{"compound": "orthorhombic C17H11AuClN5Pt", "space_group": "Cmc21", "method": "r2SCAN+rVV10", "mean Bader charge (Pt) [e]": 0.82, "mean Bader charge (Au) [e]": 0.50, "mean Bader charge (C) [e]": 0.27, "mean Bader charge (N) [e]": -1.34, "mean Bader charge (H) [e]": 0.12, "mean Bader charge (Cl) [e]": -0.56}
{"compound": "triclinic Ba5O14V5", "space_group": "P1", "method": "r2SCAN+U", "states at the Fermi level [per eV per atom]": 0.043}
{"compound": "monoclinic AlAsSe3", "space_group": "C2/m", "method": "r2SCAN+rVV10", "elastic constant (C11) [GPa]": 27.5, "elastic constant (C12) [GPa]": 6.1, "elastic constant (C13) [GPa]": 15.9, "elastic constant (C22) [GPa]": 143, "elastic constant (C23) [GPa]": 5.7, "elastic constant (C33) [GPa]": 23.6}
{"compound": "orthorhombic CaY5Zn6", "space_group": "Cmmm", "method": "DFT-r2SCAN", "nearest neighbours (Y–Zn) [Å]": 3.05, "nearest neighbours (Ca–Zn) [Å]": 3.14}
{"compound": "glaserite-type FeNa3O8P2", "method": "r2SCAN+U", "magnetic moment [μB per atom]": 0.00, "experiment": "saturation moment per atom 0.375 μB (powder, in a saturating field, 1.4 K, pulsed-field magnetisation to 50 T)"}
{"compound": "triclinic C8H12ClCu", "space_group": "P-1", "method": "r2SCAN+rVV10", "elastic constant (C11) [GPa]": 15.8, "elastic constant (C12) [GPa]": 5.3, "elastic constant (C13) [GPa]": 10.9, "elastic constant (C22) [GPa]": 23.6, "elastic constant (C23) [GPa]": 5.3, "elastic constant (C33) [GPa]": 15.2}
{"compound": "triclinic O12Y4Zr3", "space_group": "P-1", "method": "DFT-r2SCAN", "distance to the next valence band [eV]": 0.01}
{"compound": "tetragonal PtRu3V2", "space_group": "I41/amd", "method": "DFT-r2SCAN", "interband ε2 (3 eV)": 29, "interband ε2 (5 eV)": 7.5}
{"compound": "metamunirite (NaO3V)", "method": "DFT-r2SCAN", "mean Bader charge (Na) [e]": 0.90, "mean Bader charge (V) [e]": 2.28, "mean Bader charge (O) [e]": -1.06}
{"compound": "CoNi2Zn3", "space_group": "Cmmm", "method": "DFT-r2SCAN", "field gradient Vzz (Co) [×10²¹ V/m²]": 0.72, "field gradient's asymmetry (Co)": 0.99, "quadrupole coupling size (Co) [MHz]": 7.29, "highest NQR line (Co) [MHz]": 1.40}
{"compound": "orthorhombic Ba2MoO5", "space_group": "Pna21", "method": "r2SCAN shifted to the HSE06 gap", "refractive index at long wavelengths": 2.13, "electronic permittivity": 4.52, "refractive index at 589 nm": 2.19, "birefringence at long wavelengths": 0.041, "birefringence at 589 nm": 0.046, "Abbe number": 23}
{"compound": "orthorhombic BrMn2O3", "space_group": "Pnma", "method": "r2SCAN+U", "nearest neighbours (Mn–O) [Å]": 1.88, "nearest neighbours (Mn–Br) [Å]": 2.48}
{"compound": "orthorhombic AgAuLa2Zn4", "space_group": "Amm2", "method": "DFT-r2SCAN", "electrons per atom (filled shells, Au 5d)": 9.6, "band centre from the Fermi level (filled shells, Au 5d) [eV]": -4.92, "electrons per atom (filled shells, Zn 3d)": 10, "band centre from the Fermi level (filled shells, Zn 3d) [eV]": -7.40}
{"compound": "Zr2Mn4P3", "space_group": "P-62m", "method": "DFT-r2SCAN", "electrons per atom (filled shells, Zr 4d)": 3.3, "band centre from the Fermi level (filled shells, Zr 4d) [eV]": -2.93, "electrons per atom (filled shells, Mn 3d)": 5.9, "band centre from the Fermi level (filled shells, Mn 3d) [eV]": -2.25, "electrons per atom (filled shells, P 3p)": 3.8, "band centre from the Fermi level (filled shells, P 3p) [eV]": -4.94}
{"compound": "orthorhombic N2SnSr2", "space_group": "Cmce", "method": "DFT-r2SCAN", "reflectance (450 nm) [%]": 29, "reflectance (550 nm) [%]": 24, "reflectance (633 nm) [%]": 21, "reflectance (650 nm) [%]": 20}
{"compound": "cubic FeHfMnTa", "space_group": "F-43m", "method": "DFT-r2SCAN", "permittivity at 633 nm (ε1)": 17, "permittivity at 633 nm (ε2)": 25}
{"compound": "CrPd6Au", "space_group": "P4/mmm", "method": "DFT-r2SCAN", "log moment slope with log volume": 0.73, "hydrostatic bulk modulus [GPa]": 172}
{"compound": "orthorhombic AlLaPt", "space_group": "Pnma", "method": "DFT-r2SCAN", "remark": "metallic, and in good metals electrons carry most of the heat", "bulk over shear modulus": 3.27, "longitudinal sound speed [km/s]": 3.87, "transverse sound speed [km/s]": 1.80, "mean sound speed [km/s]": 2.03, "Debye temperature [K]": 216, "minimum lattice thermal conductivity [W/(m K)]": 0.53}
{"compound": "rhombohedral Au3Pt", "space_group": "R-3m", "method": "DFT-r2SCAN", "permittivity at 633 nm (ε1)": -9.4, "permittivity at 633 nm (ε2)": 14}
{"compound": "monoclinic Pt4Rh2Ta", "space_group": "C2/m", "method": "DFT-r2SCAN", "states at the Fermi level [per eV per atom]": 0.90}
{"compound": "rhombohedral Ca2CuNi3", "space_group": "R-3m", "method": "DFT-r2SCAN", "states at the Fermi level [per eV per atom]": 0.71}
{"compound": "hexagonal CaIr6Si4", "space_group": "P-6m2", "method": "DFT-r2SCAN", "unscreened plasma energy of free electrons [eV]": 3.43, "least unscreened plasma energy over polarisations [eV]": 3.36, "lowest plasmon [eV]": 22.00, "sunlight absorbed by an opaque piece [%]": 48, "daylight through a 10 nm film [%]": 24, "width of hyperbolic range [eV]": 0.00}
{"compound": "Ca2Al2SiO7", "space_group": "P21", "method": "r2SCAN with spin–orbit coupling", "r2SCAN gap with the coupling [eV]": 5.11, "experiment": "Ca2Al2SiO7 (tetragonal, P-421m): optical gap 5.74 eV (powder, host absorption edge, undoped, diffuse reflectance)"}
{"compound": "hexagonal AsCaNi", "space_group": "P63/mmc", "method": "DFT-r2SCAN", "states at the Fermi level per eV per atom of its element (Ca 3d)": 0.22, "states at the Fermi level per eV per atom of its element (Ni 3d)": 1.01, "states at the Fermi level per eV per atom of its element (As 4s)": 0.017, "states at the Fermi level per eV per atom of its element (As 4p)": 0.52}